At the r²SCAN level, TiSi3C4 (Amm2) (+1% biaxial strain in the (001) plane) shows a volume of 11 Å³ per atom.
At the PET-OMAD-S (machine-learned potential) level, AlGaInAs$_{3}$ (#8) shows a volume of 24 Å³ per atom.
At the PBEsol level, Pb$_{2}$TlKCl$_{6}$ (#146) (+1% (10$\bar{1}$0) biaxial strain) shows a volume of 33 Å³ per atom.
At the PET-OMat-S (machine-learned potential) level, Y$_{6}$AsPS$_{4}$ (#12) shows a volume of 22 Å³ per atom.
At the r²SCAN level, BiNi$_{6}$V (#123) (-1% (001) biaxial strain) shows a volume of 12 Å³ per atom.
According to PBEsol, Be2ZnCdS4 (Pc) has a volume of 18 Å³ per atom.
According to vdW-DF-C09, TaSrO$_{2}$ (#12) has a volume of 13 Å³ per atom.
According to PBEsol, Be2SnGeAs4 (I-4) (+1% biaxial strain in the (001) plane) has a volume of 21 Å³ per atom.
At the rev-vdW-DF2 level, Mo2TiSi3 (Amm2) (-0.75% uniaxial strain along [010]) shows a volume of 14 Å³ per atom.
According to PBEsol+D3, BaCaS2 (R-3m) has a volume of 27 Å³ per atom.
According to rVV10, Sn$_{3}$SeS$_{5}$ (#146) (-1.5% strain applied along the [11$\bar{2}$0] axis) has a volume of 24 Å³ per atom.
At the r²SCAN level, AuAg4 (I4/m) (at 5 GPa) shows a volume of 17 Å³ per atom.
At the r²SCAN level, CuTiGe (#189) shows a volume of 14 Å³ per atom.
At the r²SCAN level, NbZrHfN$_{2}$ (#160) shows a volume of 14 Å³ per atom.
At the r²SCAN level, Ga$_{4}$PAs$_{2}$Sb (#115) shows a volume of 24 Å³ per atom.
According to PET-MAD-S 1.6+D3(BJ) (machine-learned potential), ZnCd$_{2}$MgS$_{4}$ (#25) has a volume of 23 Å³ per atom.
At the optB88-vdW level, Sc2In2AlN5 (R-3m) (at 1.5 GPa) shows a volume of 12 Å³ per atom.
According to r²SCAN, WCo$_{2}$Si$_{6}$ (#21) has a volume of 12 Å³ per atom.
According to r²SCAN, ScCaB$_{4}$ (#191) has a volume of 11 Å³ per atom.
At the optPBE-vdW level, GaInAsSb (#99) shows a volume of 28 Å³ per atom.
According to r²SCAN, LaMnSbO6 (P312) (-2% biaxial strain in the (10-10) plane) has a volume of 13 Å³ per atom.
At the r²SCAN level, V$_{2}$B$_{3}$ (#63) (+1% (001) biaxial strain) shows a volume of 8 Å³ per atom. Experimentally, unstrained V2B3 (Cmcm) has a volume of 8.41 Å³/atom (diffraction).
According to r²SCAN+D3(BJ), NaRhF6 (R-3) (-1.6% biaxial strain in the (0001) plane) has a volume of 13 Å³ per atom.
According to r²SCAN, AlGaAsSb (#156) (pressurized to 6 GPa) has a volume of 24 Å³ per atom.